compound & space group & system & functional & remark & result & lab value \\
\hline
Ga$_{3}$Pt$_{5}$ & Pbam & - & PET-OMAD-S (machine-learned potential) & - & G$_{Hill}$ 49.54 GPa; polycrystalline Young's modulus (Hill) 136.8 GPa; polycrystalline Poisson's ratio ν (Hill average) 0.381; polycrystalline P-wave velocity 3.923 km/s; polycrystalline shear wave velocity 1.718 km/s; θ$_{D}$^el 236.0 K & - \\
Ni3Cd & I4/mmm & on the lattice of Ni3Ga & r²SCAN & - & B$_{0}$ 304 GPa & - \\
Pt$_{2}$BaAs & I-42d & - & OFR2 & - & calculated band-gap energy 0.00 eV & - \\
PbSnFe & Ima2 & treated as non-magnetic & r²SCAN & - & length of lattice vector a 5.528 Å; b lattice parameter 6.475 Å; cell length c 6.463 Å; density ρ 10.96 g/cm3; mean nearest-neighbour distance 2.748 Å & - \\
Pb$_{2}$PtLaSi & I4mm & - & GGA-PBEsol & - & DOS within ~0.2 eV of E$_{F}$ 0.316 states/eV per atom & - \\
Ba2Ag3Se2P2 & I4/mmm & - & r²SCAN & - & DOS within ~0.2 eV of E$_{F}$ 0.196 states/eV per atom & - \\
3R-niobium disulfide & - & +2% uniaxial strain parallel to [11-20] & r2SCAN+D3(BJ) & doubtful: the average over energy may be far from the value at the Fermi level itself, and can even change the other way & DOS within ~0.2 eV of E$_{F}$ 0.923 states/eV per atom & - \\
TaZrHfS$_{6}$ & P3m1 & - & r2SCAN+rVV10 & - & DOS within ~0.2 eV of E$_{F}$ 0.288 states/eV per atom & - \\
Al$_{2}$Ag$_{3}$Co$_{2}$ & C2/m & -2.4% (001) biaxial strain & r²SCAN & - & longest Ag–X distance (X = first-shell neighbor) 3.125 Å; strain component in the direction normal to (001) 4.129 % & - \\
AgAuLu & I4mm & - & GGA-PBEsol & - & θ$_{D}$^el 225.7 K & - \\
Al$_{3}$Ga$_{2}$InAs$_{6}$ & P3m1 & -0.8% uniaxial strain parallel to [11-20] & r²SCAN & - & electron effective mass m* 0.16 m_e & - \\
MoAu5 & P-62m & +2% biaxial strain in the (0001) plane, other dimensions held & PBEsol+DMFT & - & largest local d moment surviving at long times in the paramagnet 1.335 Bohr magnetons; highest instantaneous on-site magnetic moment of the d electrons 2.309 Bohr magnetons; ratio of the quasiparticle effective mass to the band mass 2.150 & - \\
CuGa2PS2 & I-4m2 & +1.5% uniaxial strain along [001] & r²SCAN & - & hole effective mass (harmonic mean over directions) 0.406 m_e; total energy per atom referenced to zero strain 1.073 meV atom⁻¹; uniaxial stress (tension positive) 1.191 GPa & - \\
W$_{3}$NbS$_{7}$Te & P3m1 & - & rVV10 & - & ΔE$_{f}$ -0.81 eV/atom & - \\
Mg4CuGa & I422 & +2.4% biaxial strain in the (110) plane, other dimensions held & PET-OMAD-S (machine-learned potential) & - & total energy per atom referenced to zero strain 7.419 meV atom⁻¹; average of the two in-plane principal stresses (tension taken as positive) 2.532 GPa & - \\
Pb2HFBr2 & P-4m2, no. 115 & - & r²SCAN & - & ΔE$_{f}$ -1.17 eV/atom & - \\
NaBaAgSnS4 & I-4 & - & PET-OMat-S (machine-learned potential) & without LO-TO splitting & highest optical phonon frequency at Γ 330 cm⁻¹ & - \\
LiSc2CSn & P4/mmm & - & vdW-DF & - & DOS within ~0.2 eV of E$_{F}$ 0.408 states/eV per atom & - \\
Fe3PtNi4 & C2/m & -1.5% biaxial strain in the (010) plane & HSE & - & net spin moment 1.58 μB/atom & - \\
Al$_{7}$Ir$_{2}$Ca & I4/mmm & - & PET-OMat-S (machine-learned potential) & - & G$_{Hill}$ 42.72 GPa; polycrystalline Young's modulus (Hill) 109.7 GPa; elastic stiffness coefficient c$_{11}$ 155.3 GPa; elastic stiffness coefficient c$_{12}$ 44.09 GPa; elastic stiffness coefficient c$_{13}$ 60.56 GPa; elastic stiffness coefficient c$_{33}$ 123.4 GPa & - \\
α-zinc pyrovanadate & - & - & r²SCAN & - & length of lattice vector a 7.471 Å; b lattice parameter 8.284 Å; cell length c 10.12 Å; density ρ 3.933 g/cm3; mean nearest-neighbour distance 1.746 Å; conventional unit cell angle β 111.6 degrees & a = 7.428, b = 8.329, c = 10.089 Å (alpha, monoclinic, 300 K, powder XRD, on the paper's own axes) \\
Bi2Sb2SeTe5 & Cm & - & PET-MAD-S 1.6+D3(BJ) (machine-learned potential) & - & lowest zone-center optical phonon frequency (negative if imaginary) 16.70 cm⁻¹ & - \\
AgCu2In5 & Cm & - & HSE & - & cell volume per atom 20.9 A^3/atom & - \\
NiCu5Al4 & P3m1 & - & SevenNet-l3i5 (machine-learned potential) & - & B$_{0}$ 133 GPa & - \\
Sc$_{2}$SeO$_{5}$ & Aem2 & - & HSE06+D3(BJ) & - & cell volume per atom 12.0 A^3/atom & - \\
Ba4Cu8SnBiAs6 & I-42m & - & PET-OMat-S (machine-learned potential) & - & G$_{Hill}$ 30.15 GPa; polycrystalline Young's modulus (Hill) 78.09 GPa; elastic stiffness coefficient c$_{11}$ 107.2 GPa; elastic stiffness coefficient c$_{12}$ 37.78 GPa; elastic stiffness coefficient c$_{13}$ 45.61 GPa; elastic stiffness coefficient c$_{33}$ 98.85 GPa & - \\
IrFeN$_{4}$ & P2$_{1}$2$_{1}$2 & - & OFR2 & - & DOS within ~0.4 eV of E$_{F}$ 0.388 states/eV per atom & - \\
RbGeBi & P6$_{3}$mc & - & GGA-PBEsol & - & cell volume per atom 35.3 A^3/atom & - \\
GaZnMg$_{4}$ & P4/mmm & +3% uniaxial strain parallel to [100] & GGA-PBEsol & - & cell volume per atom 19.7 A^3/atom & - \\
SnCdF$_{6}$ & R-3 & - & DFT-LDA & - & ΔE$_{f}$ -2.51 eV/atom & - \\
YIrGe2 & Cmcm & - & GGA-PBEsol & - & cell volume per atom 19.0 A^3/atom & - \\
Ga$_{6}$PAs$_{5}$ & R3 & - & GGA-PBEsol & - & cell volume per atom 22.2 A^3/atom & - \\